First-principles data

According to r2SCAN meta-GGA, orthorhombic Zr$_{3}$N$_{4}$ (No. 62) has a volume per atom of 12 A^3/atom. Experiment gives Zr3N4 (I-43d) a volume of 10.94 Å³/atom (diffraction). According to r2SCAN meta-GGA, La2Mn3ZnGe4 (P42/mcm) has a volume per atom of 20 A^3/atom. According to r2SCAN+rVV10, orthorhombic Bi$_{2}$Ga$_{4}$O$_{9}$ (No. 55) has a volume per atom of 13 A^3/atom. In experiments on it, the volume is 12.65 Å³/atom (293 K, diffraction). According to r2SCAN+rVV10, zinc-blende InSb (No. 216) has a volume per atom of 35 A^3/atom. Experimentally, it has a volume of 33.85 Å³/atom (diffraction). At the r2SCAN meta-GGA level, monoclinic Rh$_{7}$Pt$_{3}$ (No. 12) shows a volume per atom of 14 A^3/atom. According to DFT-LDA, orthorhombic Sc$_{2}$PtSi (No. 38) has a volume per atom of 18 A^3/atom. According to r2SCAN+U, yavapaiite-type BaMo(PO$_{4}$)$_{2}$ has a volume per atom of 14 A^3/atom. In the lab, it shows a volume of 14.06 Å³/atom (diffraction). At the r2SCAN+rVV10 level, cubic MgSc$_{2}$S$_{4}$ (No. 227) shows a volume per atom of 21 A^3/atom. As measured, it has a volume of 21.43 Å³/atom (diffraction). At the r2SCAN meta-GGA level, hexagonal Sc$_{2}$AsS (No. 194) shows a volume per atom of 19 A^3/atom. At the r2SCAN meta-GGA level, tetragonal Ca$_{4}$Bi$_{2}$O (No. 139) shows a volume per atom of 26 A^3/atom. According to r2SCAN meta-GGA, La2WN3 (Immm) has a volume per atom of 16 A^3/atom. At the r2SCAN meta-GGA level, rhombohedral Hf$_{2}$Ti$_{3}$N$_{5}$ (No. 166) shows a volume per atom of 10 A^3/atom. According to r2SCAN meta-GGA, CaCu5In (Pnma) has a volume per atom of 15 A^3/atom. According to r2SCANh, monoclinic Sr$_{2}$MgTeO$_{6}$ (No. 12) has a volume per atom of 12 A^3/atom. At the r2SCAN meta-GGA level, tetragonal Ba$_{2}$MnZn$_{2}$As$_{2}$O$_{2}$ (No. 139) shows a volume per atom of 19 A^3/atom. At the r2SCAN meta-GGA level, orthorhombic NaBaGe (No. 63) shows a volume per atom of 35 A^3/atom. According to r2SCAN+rVV10, rhombohedral TbCoSc$_{6}$I$_{12}$ (No. 148) has a volume per atom of 33 A^3/atom. According to r2SCAN meta-GGA, rhombohedral BiAlO$_{3}$ (No. 161) has a volume per atom of 11 A^3/atom. At the r2SCAN meta-GGA level, hexagonal SrIn$_{2}$Bi$_{2}$ (No. 194) shows a volume per atom of 36 A^3/atom. At the r2SCAN meta-GGA level, orthorhombic Ca$_{2}$Pt$_{3}$Sn$_{5}$ (No. 62) shows a volume per atom of 22 A^3/atom. According to r2SCAN+rVV10, orthorhombic Rb$_{2}$MoF$_{8}$ (No. 62) has a volume per atom of 15 A^3/atom. At the r2SCAN meta-GGA level, tetragonal Li$_{2}$SrPbO$_{4}$ (No. 121) shows a volume per atom of 13 A^3/atom. According to HSE06 hybrid DFT, trigonal Ca$_{2}$MgO$_{3}$ (No. 164) has a volume per atom of 12 A^3/atom. According to HSE06 hybrid DFT, La$_{3}$Al$_{5}$O$_{12}$ garnet has a volume per atom of 12 A^3/atom.